DFT results

U₄ReOsAl₆ (space group P3̄m1, #164) by DFT-PBEsol -> magnetic moment per atom 0.68 μ_B/atom
Zr8In4Al3Ga (space group I4/mmm) by PET-MAD-S 1.6 (machine-learned potential) -> cell volume per atom 20.5 Å³/atom
Sc₄Co₂Au (space group R3̄m, #166), (0001)-oriented surface, 21.3 Å thin film by MS-B86bl -> near-Fermi-level density of states (DOS, window half-width ≈ 0.2 eV) 0.575 states/eV per atom
Pd₂Au₇ (space group P3̄1m, #162) by EAM (force field) -> cell volume per atom 16.5 Å³/atom
alpha-MgAgSb, point defect Cd_Ag (9-fold site), 1 of 8 replaced by DFT-r2SCAN (remark: doubtful: a label or description may not fit the structure that was computed) -> substitution energy 0.73 eV
Sc₂Ir₃Zn (space group P3̄m1, #164), (112̄0)-oriented surface, 13.3 Å thin film by EV93 -> work function φ 3.79 eV
monoclinic double perovskite Sr₂InNbO₆, (010)-oriented surface, 5.8 Å thin film by DFT-PBEsol -> E_vac − E_CBM 2.09 eV
InGa₄P₂As₃ (space group I4̄m2, #119) by PET-OMat-S (machine-learned potential) -> formation energy from the elements -0.32 eV/atom
PbSe₂ (space group I4/mcm, #140), (100)-oriented surface, 6.4 Å thin film by DFT-r2SCAN -> E_vac − E_VBM 5.04 eV
pyrite-type MgO₂, point defect B_O, 12.5% B substitution by DFT-PBEsol (remark: doubtful) -> theoretical largest Eg near the Fermi energy 0.816 eV [lab value: MgO2 (Pa-3): optical gap = 4.41 eV (nanostructure, UV-Vis absorption)]
LiMoOsAl (space group F-43m), (110) surface, 4.3 Å film by r2SCAN+SOC -> near-Fermi-level density of states (DOS, window half-width ≈ 0.2 eV) 0.837 states/eV per atom
GaAl6As7 (space group I-4m2), neutral H interstitial, 28-atom cell by DFT-HSE06 (remark: doubtful) -> theoretical largest Eg near the Fermi energy 1.659 eV